Calculated properties

monoclinic AgF6S16Sb (C2/c), P = 2 GPa / rVV10 / lowest optical phonon at the zone centre (negative if imaginary) 27.30 cm⁻¹
Nb5Rh (C2/m) / DFT (PBEsol) / volume 17 Å³ per atom
monoclinic CaSi4U (Cm) / DFT (PBEsol) (remark: not the ground state) / calculated band gap 0.0 eV
tetragonal CoO10Si4 (P4/ncc) / HSE06+D3 / calculated band gap 2.6 eV
inverse Heusler CoFe2Ge, (110)-plane biaxial strain: -2% / WC / net magnetic moment 1.2 μB per atom [measured: unstrained CoFe2Ge (F-43m): saturation moment per atom 1.35 μB (polycrystal, 5 K, SQUID magnetometry at 5 T)]
orthorhombic CaPb2Te3 (Immm) / DFT (PBEsol) / lowest optical phonon at the zone centre (negative if imaginary) 38.29 cm⁻¹
monoclinic Co3O6Rb (C2/m), (010)-plane biaxial strain: -1% / DFT (PBEsol) / lattice constant a 4.789 Å / lattice constant b 8.414 Å / lattice constant c 6.687 Å / density 4.544 g/cm³ / mean distance to the nearest neighbour 1.954 Å / shortest distance from O to its first shell of neighbours 1.856 Å
trigonal Ni2Pt (P-3m1), same cell size and shape as Ir2Pt / DFT (PBEsol) / density of states within about 0.2 eV of the Fermi level 1.899 states/eV per atom / mean Fermi velocity 2.384 10⁵ m/s / spin polarisation near the Fermi level -78.05 % / shear modulus (Hill average) 55.39 GPa / Young's modulus (Hill average) 139.1 GPa / elastic constant C11 210.9 GPa
hexagonal B3ReU (P63/mmc), +2.4% [11-20] uniaxial strain / DFT (PBEsol) (remark: without LO-TO splitting) / highest zone-center phonon frequency 939 cm⁻¹
orthorhombic Au2BiCu10In3 (Pmmm) / DFT (PBEsol) / volume 15 Å³ per atom
orthorhombic B4C2CoIr3La2 (C222) / SevenNet-l3i5 (machine-learned potential) (remark: without LO-TO splitting) / highest zone-center phonon frequency 1221 cm⁻¹
rhombohedral PbSSeZn (R3m), P = 2 GPa / optPBE-vdW / calculated smallest direct gap 1.070 eV
monoclinic NbTe2, (010)-plane biaxial strain: +4.5% / hybrid DFT (HSE06) / density of states within about 0.2 eV of the Fermi level 0.310 states/eV per atom
tetragonal Co2HfIn2Ir2Zr (P-4m2), (001)-plane biaxial strain: -0.8% / DFT (PBEsol) (remark: doubtful) / energy relative to the unstrained cell 1.405 meV/atom
trigonal S7SeSn2Zr2 (P3m1) / rVV10 / formation energy -1.1 eV per atom
orthorhombic Sc4SeTe3 (Cmmm), -2.4% [100] uniaxial strain / DFT (r2SCAN) / longest distance from Sc to its first shell of neighbours 3.135 Å / mean transverse strain 0.820 %
trigonal NbS2TaTe2 (P3m1) / rev-vdW-DF2 / formation energy -0.7 eV per atom
tetragonal PdRu3V8 (P4/mmm) / PET-OMat-S (machine-learned potential) (remark: without LO-TO splitting) / highest zone-center phonon frequency 346 cm⁻¹
tetragonal InRu4Sc5 (P4/mmm) / r2SCAN+SOC / density of states within about 0.2 eV of the Fermi level 0.552 states/eV per atom
monoclinic Mn2NiPdPt2Ru2 (C2/m) / PET-OMat-S (machine-learned potential) / bulk modulus 192 GPa
In3Ga4P3As4 (R3m) / DFT (PBEsol) / volume 24 Å³ per atom
hexagonal K2Pd (P6/mmm) / DFT (PBEsol) / formation energy 0.3 eV per atom
PdSnS4 (P2/m) / HSE06+D3(BJ) (remark: doubtful: it includes the strain energy of another functional's geometry) / formation energy -0.4 eV per atom
trigonal Mo3Se4Te2 (P3m1), P = 3 GPa / CHGNet 0.3.0+D3(BJ) (machine-learned potential) / volume 21 Å³ per atom